With DFT-PBE, we obtain for Nb5 P6 Ta1 (space group Imm2) ((010) in-plane biaxial strain of +1.2%) a cell parameter a of 3.381 angstrom, a lattice parameter b of 9.941 angstrom, a cell length c of 11.56 angstrom, a D_calc of 7.108 g/cm³, an average nearest-neighbor distance of 2.550 angstrom and a shortest Ta–X distance (X in the first shell) of 2.546 angstrom.
With DFT-r2SCAN, we obtain for C1 N1 Nb1 Ti1 (space group P4/mmm) a lowest ω_opt(Γ) (< 0 if imaginary) of 230.9 cm⁻¹.
As measured, Sr (Fm-3m) has a shear modulus of 6.03 GPa (α (A1), 298 K), a Young's modulus of 15.6 GPa, a C11 of 17 GPa (from measured phonon spectra), a C12 of 9.9 GPa (single crystal, 298 K) and a C44 of 9.9 GPa (from measured phonon spectra). With DFT-r2SCAN, we obtain for Sr (space group Fm-3m) (remark: doubtful: differences from other cells or methods may come from unequal k-meshes, smearings or other settings) a shear modulus (VRH average) of 5.61 GPa, a Young's modulus E in the Hill approximation of 14.58 GPa, an elastic modulus C11 of 14.87 GPa, an elastic modulus C12 of 10.67 GPa and an elastic modulus C44 of 10.58 GPa.
Experiment gives unstrained PbS0.5Se0.5 (alloy, Fm-3m) a band gap of 0.33 eV (300 K). With DFT-PBE, we obtain for Pb2SSe (space group R-3m) (+1.5% biaxial strain in the (0001) plane, other dimensions held) a calculated direct gap Eg,dir of 0.640 eV.
With DFT-PBEsol, we obtain for a free-standing 2D crystal of Mo1 Se1 Te1 (remark: doubtful) an electron affinity of 3.44 eV.
With DFT-PBEsol, we obtain for Pt3 Ru5 (space group P-6m2) ((0001) in-plane biaxial strain of +1.6%) a V/N of 14.2 Å³/atom.
With RPBE, we obtain for Sc3InN4 (space group Pm-3m) a lowest ω_opt(Γ) (< 0 if imaginary) of 153.9 cm⁻¹.
With DFT-PBEsol, we obtain for Mo2 Se9 W1 (space group P-3m1) a V/N of 29.2 Å³/atom.
With DFT-r2SCAN, we obtain for Bi1 Cu1 O2 (space group P4mm) (remark: doubtful: it includes the strain energy of another functional's geometry) an enthalpy of formation of -0.75 eV/atom.
Calculations on SiGe (space group Cm) (-0.8% uniaxial strain along [010]) with DFT-PBE yield a cell parameter a of 13.18 angstrom, a lattice parameter b of 3.934 angstrom, a cell length c of 9.726 angstrom, a D_calc of 3.807 g/cm³, an average nearest-neighbor distance of 2.403 angstrom and a shortest Ge–X distance (X in the first shell) of 2.422 angstrom.
With Tersoff (force field), we obtain for Ge1 Si3 (space group Cm) (-1.5% [100] uniaxial strain) a V/N of 20.5 Å³/atom.
Calculations on Co1 Nb1 Si1 (space group P-62m) with PET-OMat-S (machine-learned potential) yield a bulk modulus B of 199 GPa.
With DFT-r2SCAN, we obtain for Ag8S (space group Immm) (started as Immm) a V/N of 19.4 Å³/atom.
Measurements on Mg1 S1 (Fm-3m) find a volume of 17.61 Å³/atom (diffraction). With PET-OMat-S (machine-learned potential), we obtain for Mg1 S1 (space group P63mc) a V/N of 23.1 Å³/atom.
With DFT-r2SCAN, we obtain for Al1 In1 N2 (space group Cm) ((100) in-plane biaxial strain of +1.2%) a strain energy of 3.806 meV/atom and a mean in-plane normal stress in the tension-positive convention of 3.992 GPa.
Calculations on Co2VSi (space group Fm-3m) (on the lattice of Co2FeSi) with DFT-PBEsol yield a net magnetization of 0.67 μB per atom.
Calculations on ZrGeO4 (space group I41/a) with SCAN yield a calculated energy band gap of 4.30 eV.
Experiment gives LiGaTe2 (I-42d) a highest zone-centre phonon of 340 cm⁻¹ (Raman and infrared spectra). Calculations on chalcopyrite LiGaTe2 with DFT (LDA) (remark: without LO-TO splitting) yield a highest phonon wavenumber at q = 0 (without LO–TO splitting) of 344 cm⁻¹.
Calculations on Ti2P4Te (space group P-6m2) with DFT-PBE yield a D_calc of 3.332 g/cm³, an average nearest-neighbor distance of 2.413 angstrom, a cell parameter a of 4.376 angstrom, a cell length c of 10.44 angstrom and a mean Te-site bond distance (CN = 3) of 2.526 angstrom.
Calculations on Hf1 Si4 Ta2 Zr1 (space group Pmm2) with DFT-PBE yield an electronic density of states near the Fermi level (within about 0.2 eV) of 0.456 states/eV per atom.
Calculations on RbMg4ScAs4 (space group P2/m) (+3% biaxial strain in the (001) plane, other dimensions held) with DFT-PBEsol yield a directionally averaged hole effective mass (harmonic mean) of 0.225 m_e, a strain energy of 14.71 meV/atom and a mean in-plane normal stress in the tension-positive convention of 3.188 GPa.
Calculations on Ge1 O4 Sn1 (space group P21/c) ((001) in-plane biaxial strain of +2%) with MACE-MPA-0 (machine-learned potential) yield a strain energy of 8.124 meV/atom and a mean in-plane normal stress in the tension-positive convention of 5.614 GPa.
With DFT-PBE, we obtain for YScTi2O7 (space group C2) a directionally averaged hole effective mass (harmonic mean) of 1.670 m_e.
With PBE+SOC, we obtain for C2 Cr1 Mo1 (space group P-3m1) (keeping the MoVC2 lattice) an electronic density of states near the Fermi level (within about 0.2 eV) of 0.481 states/eV per atom and a mean carrier speed at the Fermi energy of 2.747 10⁵ m/s.